First-principles data

ε-iron monosilicide, biaxially strained by +1% in the (111) plane by LDA => energy difference ΔE with respect to the unstrained lattice 3.379 meV/atom, average in-plane normal stress (+ tensile, − compressive) 5.088 GPa
zinc-blende InP (F-43m) by PBEsol0 => theoretical minimum direct band gap 1.983 eV [expt.: band gap 1.42 eV (Varshni fit to 0 K)]
Ni3Sn2Sb2 (C2/m), on the lattice of Ni3Sn2Bi2 by LAK => theoretical bandgap energy 0.00 eV
rock-salt TiN (Fm-3m), +3% biaxial strain in the (110) plane, other dimensions held by LDA => avg. NN distance r$_{NN}$ 2.120 Å, smallest first-neighbour distance of nitrogen 2.120 Å, distance from nitrogen to the furthest atom in its first coordination sphere 2.151 Å
KLaSn2O6 (P4/mmm), +0.5% biaxial strain in the (110) plane by LDA => lattice constant a 4.010 Å, c 8.145 Å, ρ$_{calc}$ 6.483 g/cm3, avg. NN distance r$_{NN}$ 2.168 Å, smallest first-neighbour distance of potassium 2.823 Å, distance from potassium to the furthest atom in its first coordination sphere 3.059 Å
ordered Mg$_{0.75}$Zn$_{0.25}$O (Pm$\bar{3}$m) by rigid-ion Morse (force field) => atomic volume 9.4 Å3/atom
Zr2N2S (P63/mmc), -3% uniaxial strain along [1-100] by LDA => hole conductivity effective mass (directional harmonic mean) 0.447 mₑ, energy difference ΔE with respect to the unstrained lattice 7.859 meV/atom, σ$_{uniaxial}$ (tensile > 0) -5.896 GPa
cadmium metagermanate (R$\bar{3}$), fixed MnGeO$_{3}$ cell by LDA => theoretical minimum direct band gap 2.423 eV
ordered Na$_{0.5}$Li$_{0.5}$H (P4/mmm), biaxially strained by -1% in the (001) plane by r2SCAN => hole conductivity effective mass (directional harmonic mean) 0.718 mₑ
V2S2SeTe, sheet by RPBE (remark: doubtful) => work function φ 4.76 eV
TaNb2WGe4 (R3m) by PBEsol => DOS within ~0.2 eV of E$_{F}$ 0.567 states/eV per atom
Ge$_{2}$As$_{2}$Te$_{5}$ (P3m1), P3m1-ordered, unlike-pair fraction 29% by LDA (remark: doubtful: it includes the strain energy of another functional's geometry) => ΔE$_{f}$ -0.04 eV/atom
NiPd (C2/m) by MACE-MPA-0 (machine-learned potential) => bulk modulus B$_{0}$ 171 GPa
ordered Mg$_{0.5}$Zn$_{0.5}$O (R$\bar{3}$m) by LDA => static dielectric constant ε$_{0}$ 15.0
PtCu (P4/mmm) by AM05 => ⟨v$_{F}$⟩ 3.981 10⁵ m/s
MnClI, sheet by PBE (remark: not the ground state; doubtful) => electron affinity χ 4.34 eV